DFT results

Formula, Space group, System, Theory, Remark, Result, experimental value
tetragonal bismuth chloride oxide, #129, under 2 GPa pressure, PBE+D3(BJ), without LO-TO splitting, highest zone-center phonon frequency 471 cm-1, -
MgCuP, #62, -, SevenNet-l3i5 (machine-learned potential), without LO-TO splitting, highest zone-center phonon frequency 296 cm-1, -
Pb4SnSeTe4, #44, "+2.4% strain along the [001] axis, no transverse cell relaxation", GFN1-xTB (tight binding), -, "energy relative to the unstrained cell 7.801 meV/atom; uniaxial stress, positive in tension 3.484 GPa", -
Hf3ZrN4, C2/c, -, DFT (PBEsol), -, density of states within about 0.4 eV of the Fermi level 0.285 states/eV per atom; energy relative to the C2/m order with 42% unlike pairs -0.153 meV/atom, -
MnGaAlTe4, -, sheet, DFT (PBE), -, net magnetic moment 0.64 μB/atom, -
Zr2SnSe6, -, sheet, DFT (PBE), doubtful: the gap is so narrow that the bands may be crossed or inverted, calculated smallest direct gap 0.425 eV, -
Ba2TiSnO6, P4/mmm, at 4 GPa, DFT (PBEsol), doubtful, hole mass (harmonic mean over directions) 1.082 m_e, -
ZrNb2Si3O12, #1, -, SevenNet-l3i5+D3(BJ) (machine-learned potential), without LO-TO splitting, highest zone-center phonon frequency 1030 cm-1, -
LuAP, #161, "+1.6% equibiaxial strain in (0001), other strain components zero", rSCAN, -, hole mass (harmonic mean over directions) 0.918 m_e, -
titanium dioxide, #227, under uniaxial strain of -2.4% in the [001] direction, GW (G₀W₀@PBE), -, calculated smallest direct gap 5.330 eV, "unstrained TiO2 (anatase, I41/amd): smallest direct gap 3.5 eV"
α-GeSe, Pnma, -, DFT (r2SCAN), -, hole mass (harmonic mean over directions) 0.365 m_e, -
CuZn3O4, #12, -, DFT (r2SCAN), -, net magnetic moment 0.12 μB/atom, -
GeSi2O6, #5, under uniaxial strain of +2% in the [001] direction, DFT (PBE), -, lowest optical phonon at the zone centre (negative if imaginary) 113.1 cm⁻¹, -
Li2EuSi6O14, C2, -, PBE+U, -, net magnetic moment 0.30 μB/atom, -
W2Co2CuAl3, #47, under 12 GPa pressure, PET-MAD-S 1.6 (machine-learned potential), -, volume 12.5 Å³/atom, -
Nb2AsP, #8, under uniaxial strain of +2% in the [001] direction, DFT (PBEsol), -, "density of states within about 0.4 eV of the Fermi level 0.271 states/eV per atom; energy relative to the unstrained cell 4.291 meV/atom; uniaxial stress, positive in tension 4.310 GPa", -
HgCr2S4, Fd-3m, +0.5% uniaxial strain along [001], DFT (PBE), -, net magnetic moment 0.86 μB/atom, "unstrained HgCr2S4 (Fd-3m): saturation moment per atom 0.8571 μB (2 K, SQUID magnetometry)"
FeCo2Ni, #123, under uniaxial strain of -1% in the [100] direction, DFT (LDA), -, "largest spin moment on one atom 2.393 μB; energy relative to the unstrained cell 0.521 meV/atom; uniaxial stress, positive in tension -1.729 GPa", -
zinc-blende iron mononitride, -, -1.2% isotropic strain within the (001) plane, DFT (PBEsol), -, density 6.357 g/cm³; mean distance to the nearest neighbour 1.810 Å; shortest distance from Fe to its first shell of neighbours 1.810 Å; longest distance from Fe to its first shell of neighbours 1.810 Å; strain normal to the (001) plane 1.843 %, -
InAl2BN4, #8, under 6 GPa pressure, DFT (PBEsol), -, calculated band gap 1.98 eV, -
Hg3ZnTe4, #115, -1.2% isotropic strain within the (001) plane, DFT (LDA), -, "energy relative to the unstrained cell 1.431 meV/atom; mean in-plane stress, positive in tension -0.591 GPa", -
Hf2Pd, #139, -, optB88-vdW, -, density of states within about 0.2 eV of the Fermi level 0.640 states/eV per atom; mean Fermi velocity 4.602 10⁵ m/s; shear modulus (Hill average) 57.04 GPa; Young's modulus (Hill average) 150.5 GPa; elastic constant C11 224.2 GPa; elastic constant C12 90.81 GPa, -
AgInMo2O8, I-4, at 10 GPa, DFT (PBE), -, volume 11.6 Å³/atom, -
GeSb2SeTe3, #8, -2% isotropic strain within the (010) plane, DFT (LDA), -, "energy relative to the unstrained cell 6.377 meV/atom; mean in-plane stress, positive in tension -1.860 GPa", -
InSb3STe2Se3, #8, -, PBE+D3(BJ), -, mean distance from the In site to its 5 nearest neighbours 2.797 Å, -
CaEuAl8, #65, -, PET-OMat-S (machine-learned potential), -, bulk modulus 57 GPa, -
Ca4Ni3C5, #12, -, DFT (PBE), -, lattice constant a 11.11 Å; lattice constant b 3.762 Å; lattice constant c 9.787 Å; β of the conventional cell 112.9 °, -
MnFePd6, #123, -, vdW-DF, doubtful: it includes the strain energy of another functional's geometry, formation energy -0.12 eV/atom, -
In2AlAs2Sb, #44, -, PET-OMat-S (machine-learned potential), -, lowest optical phonon at the zone centre (negative if imaginary) 47.26 cm⁻¹, -
WCo3, #221, -, DFT (PBEsol), -, density 13.39 g/cm³; mean distance to the nearest neighbour 2.510 Å; lattice constant a 3.549 Å; mean distance from the W site to its 12 nearest neighbours 2.510 Å, -
Cd3Sn5O8, Fmm2, -, vdW-DF-C09, -, volume 17.2 Å³/atom, -
CoMnB2, #38, -, DFT (PBE), -, density 6.976 g/cm³; mean distance to the nearest neighbour 1.972 Å; lattice constant a 2.984 Å; lattice constant b 2.930 Å; lattice constant c 7.380 Å; mean distance from the Mn site to its 7 nearest neighbours 2.149 Å, -